Simulation summary

| crystal | symmetry | case | theory | remark | result | measured |
|---|---|---|---|---|---|---|
| Mn3Co2Ni | P4/mmm | +0.8% biaxial strain in the (001) plane | DFT (PBE) | - | volume 12.0 Å³/atom | - |
| Ga₄NP₃ | P4̄m2, no. 115 | +2.25% shear strain between [100] and [001] | GFN1-xTB (tight binding) | without LO-TO splitting | top optical phonon 386 cm-1 | - |
| Cu | Fm-3m | +0.8% uniaxial strain along [110] | PET-OMat-S (machine-learned potential) | - | volume 11.8 Å³/atom | unstrained Cu (Fm-3m): volume = 11.81 Å³/atom (diffraction) |
| PbCdS₂ | P3m1, no. 156 | on the lattice of PbCdSe2 | HSE06@PBE | - | calculated smallest direct gap 2.372 eV | - |
| Zr₄CN₂ | I4/mmm, no. 139 | - | DFT (PBEsol) | - | density of states within about 0.2 eV of the Fermi level 0.508 states/eV per atom | - |
| tetragonal KNbO₃ | - | - | r2SCAN meta-GGA | - | volume 13.0 Å³/atom | volume = 12.98 Å³/atom (diffraction) |
| ZrNiSi₂ | P4mm, no. 99 | - | DFT (PBEsol) | - | density of states within about 0.4 eV of the Fermi level 0.354 states/eV per atom | - |
| B20 CrSi | - | - | AM05 | doubtful | energy of formation -0.42 eV/atom | formation enthalpy = -53.3 kJ/mol, or -0.276 eV/atom (298 K, Knudsen effusion mass spectrometry) |